Simulation summary

| Crystal | Symmetry | System | Method | Remark | Work function [eV] | measured |
|---|---|---|---|---|---|---|
| TiPI | P3m1, No. 156 | 2D slab, 4 monolayers | r2SCAN | doubtful | 3.7 | - |
| Au4NI | I-4m2 | (100) surface, 14.4 Å film | r2SCAN | - | 4.3 | - |
| FeCu(110) surface | P4/mmm, No. 123 | 3.5 Å thick film | PBEsol | - | 4.6 | - |
| PtCu | - | slab cut parallel to the (11-20) plane, slab thickness ca. 10 Å, Miller indices {110} in the underlying cubic lattice, Co substitution at the outermost Cu positions | r2SCAN | - | 4.6 | - |
| tetragonal FeTe | P4/nmm | sheet, 2 layers | LDA | - | 4.4 | FeTe (P4/nmm): work function 4.43 eV (film, 10 layers, (001) face, UPS) |
| In(10-11) surface | R-3m, No. 166 | 8.6 Å thick film | r²SCAN+D3(BJ) | - | 4.0 | In (tetragonal, I4/mmm): work function 4.12 eV |
| NiIn4(110) surface | Ccce, No. 68 | 10.9 Å thick film | r2SCAN | - | 4.0 | - |
| C54 TiGe2(001) surface | Fddd, No. 70 | 8.8 Å thick film | r2SCAN | - | 4.1 | - |
| D0c Pt3Al(101) surface | - | 4.5 Å thick film | PBEsol | - | 5.3 | - |
| Ti2NbN3(001) surface | I4/mmm, No. 139 | 19.2 Å thick film | PBEsol | - | 3.3 | - |
| NiAs-type IrSn(10-10) surface | - | 10.4 Å thick film | PBEsol | - | 4.5 | - |
| alpha-Fe(111) surface | - | 9.8 Å thick film | PBE | - | 3.9 | work function 4.81 eV (bcc, single crystal, (111) face, photoemission) |